Simulation summary

crystal & symmetry & system & theory & result \\
\hline
CeFeSnH$_2$ (cerium iron tin hydride) & No. 63 & - & DFT-r2SCAN & maximum local magnetic moment 1.96 μ_B; volume magnetization μ$_{0M}$ 0.00 T; abs(P(E$_F$)) 0.0 %; FM stabilisation energy against the most favourable competing order -16 meV per magnetic atom \\
Hf$_4$Ta$_2$N$_5$ (hafnium tantalum nitride) & No. 166 & - & DFT-r2SCAN & V/N 12.1 Å³ per atom \\
Ba3Sr2F10 & R-3m & site: Ba & an estimate of Eu²⁺'s light (r²SCAN+U ΔSCF and a learned potential's force constants, scaled to measurement) & estimated Eu²⁺ 5d–4f emission energy 2.83 eV \\
MnMo$_2$O$_7$ (manganese molybdenum oxide) & No. 12 & - & r²SCAN+U & E$_f$ -1.93 eV atom⁻¹ \\
Mn$_2$OSe & No. 122 & - & DFT-r2SCAN & V/N 17.5 Å³ per atom \\
KBe$_2$F$_5$ (potassium beryllium fluoride) & No. 157 & - & r²SCAN+rVV10 & incompressibility 29 GPa \\
ZrICl$_2$ & No. 59 & - & r²SCAN+rVV10 & density ρ 3.80 g cm⁻³; energy relative to the most stable decomposition products 16 meV per atom; cohesive energy E$_c$ 4.28 eV atom⁻¹ \\
Sc-Ni-Zn compound ScNiZn & No. 63 & - & DFT-r2SCAN & E$_f$ -0.48 eV atom⁻¹ \\
CaTiSiO5 & C2/c & - & DFT-r2SCAN & shear modulus G 76 GPa; Young's modulus (Y) 191 GPa \\
NiFeScO$_4$ (nickel iron scandium oxide) & No. 74 & - & DFT-PBE & maximum local magnetic moment 3.44 μ_B; volume magnetization μ$_{0M}$ 0.45 T; FM stabilisation energy against the most favourable competing order -233 meV per magnetic atom \\
Ti3Fe3CoAl & R3m & - & DFT-r2SCAN & net spin moment 0.00 μB/atom \\
ZnMnV$_4$O$_8$ (zinc manganese vanadium oxide) & No. 82 & - & r²SCAN+U & V/N 10.9 Å³ per atom \\